| Compound | Symmetry | Case | Theory | Remark | Result | lab value |
|---|---|---|---|---|---|---|
| LaCu2Si | R-3m | - | DFT (PBE) | - | formation energy per atom -0.37 eV per atom | - |
| Sc₂O₂Te | I4/mmm, #139 | keeping the Sc₂O₂Se lattice | DFT (PBE) | - | average nearest-neighbor distance ⟨dNN⟩ 2.287 angstrom; average distance from the Te site to its 22 nearest neighbors 3.388 angstrom | - |
| lithium tantalum oxide Li₈TaO₆ | R3̄, #148 | - | PET-OMat-S (machine-learned potential) | - | bulk modulus B0 101 GPa | - |
| manganese bismuth sulfide MnBi₂S₄ | R3̄m, #166 | - | rev-vdW-DF2 | - | formation energy per atom -0.48 eV per atom | - |
| ErZn₅ intermetallic | P6/mmm, #191 | -1% [0001] uniaxial strain | DFT (PBE) | - | c-axis lattice parameter 4.193 angstrom | unstrained ErZn5 (P6/mmm): a = 5.388, c = 4.185 Å (diffraction) |
| sodium lanthanum zirconium oxide NaLaZr₂O₆ | I4̄2m, #121 | - | DFT (PBE) | - | harmonic mean of the directional hole effective masses 1.278 m_0 | - |
| zincblende Si₀.₅Ge₀.₅ | - | - | DFT (PBE) | - | calculated Eg (direct) 1.306 eV | - |
| manganese iron tin germanide MnFe₅Sn₂Ge₂ | Cm, #8 | +2% [100] uniaxial strain | DFT (PBE) | - | d_max from Sn to its first coordination shell 3.030 angstrom; average lateral strain -0.515 % | - |
| Hf₅CoSn₃ intermetallic | P6₃/mcm, #193 | - | DFT (PBE) | - | formation energy per atom -0.40 eV per atom | - |
| TiO2 | P42/nmc | at 4 GPa | DFT (PBEsol) | - | electron effective mass m* 0.67 m_0 | TiO2 (anatase, I41/amd) at ambient pressure: electron mass = 1 m_e (smallest effective mass, slightly oxygen-deficient) |
| cobalt platinum silicide Co₃PtSi₈ | Cmmm, #65 | - | GFN1-xTB (tight binding) | - | volume per atom 14.6 A^3/atom | - |
| Al₂NP | R3m, #160 | - | DFT (PBE) | - | volume per atom 15.3 A^3/atom | - |
| Ga4P2AsSb | P-42m | - | SevenNet-0 (machine-learned potential) | - | volume per atom 23.3 A^3/atom | - |
| beta-silicon nitride | - | biaxially strained by +0.8% in the (0001) plane | DFT (PBEsol) | - | volume per atom 10.6 A^3/atom | unstrained Si3N4 (P63/m): volume = 10.42 Å³/atom (diffraction) |
| MoReS₃Se | P3m1, #156 | - | PBE+D3(BJ) | - | length of lattice vector a 3.212 angstrom; c-axis lattice parameter 12.01 angstrom; density 7.078 g/cm³; average nearest-neighbor distance ⟨dNN⟩ 2.417 angstrom | - |
| AlRhCo₂ intermetallic | R3̄m, #166 | keeping the IrRhCo₂ lattice | DFT (PBEsol) | doubtful | net magnetic moment μ 0.70 μB/atom | - |